Calculated properties

Task: estimate the PBEsol result for BeCd2Te3 [P3m1, No. 156] (-2.4% isotropic strain within the (0001) plane).
Answer: volume 29 Å³ per atom

Task: estimate the HSE06+BSE result for LaScCu2O4 [P-3m1, No. 164] (cell parameters taken from YScCu2O4).
Answer: n(589 nm) with excitonic effects 2.534

Task: estimate the r2SCAN result for SiO2 (silicon(IV) oxide) [P2_1/c, No. 14] (remark: without LO-TO splitting).
Answer: highest phonon wavenumber at q = 0 (without LO–TO splitting) 1214 cm⁻¹
In experiments on SiO2 (P42/mnm), the highest zone-centre phonon is 966.2 cm⁻¹ (Raman).

Q: What does PBEsol give for RbCsTe [P4/nmm, No. 129]?
A: The volume is 48 Å³ per atom.

Q: What does r2SCAN give for MgHfIr2 [Fm-3m, No. 225] (remark: without LO-TO splitting)?
A: The highest phonon wavenumber at q = 0 (without LO–TO splitting) is 311 cm⁻¹.

Task: estimate the r2SCAN result for ordered Sn0.5Si2.5Pb [Cm, No. 8].
Answer: mean Sn–neighbor distance (4 nearest neighbors) 2.648 Å and mean Pb–neighbor distance (4 nearest neighbors) 2.698 Å

Task: estimate the PET-OMAD-S (machine-learned potential) result for RuAsSe [P21/c].
Answer: bulk elastic modulus 143 GPa

Q: What does r2SCAN give for TaRhGe [F-43m, No. 216]?
A: The calculated density is 11.30 g/cm3, the mean distance to the closest neighbouring atom is 2.572 Å, the lattice constant a is 5.939 Å and the average nearest-neighbor distance at the 4-coordinate Ge site is 2.572 Å.

Task: estimate the r2SCAN result for TaNiGa [F-43m] (-1% biaxial strain in the (001) plane) (remark: without LO-TO splitting).
Answer: highest phonon wavenumber at q = 0 (without LO–TO splitting) 280 cm⁻¹

Q: What does PBE0 give for MgZn2S2Se [I-4m2, No. 119]?
A: The volume is 22 Å³ per atom.

Q: What does SCAN0 give for Mo3S3Se2Te [Cm, No. 8] (+1.5% isotropic strain within the (001) plane)?
A: The computed bandgap energy is 1.8 eV.

Q: What does HISS give for C54-titanium disilicide (-1% isotropic strain within the (010) plane)?
A: The computed bandgap energy is 0.0 eV.
When unstrained TiSi2 (face-centred orthorhombic, Fddd) is measured, the band gap is 0 eV (a metal, no gap).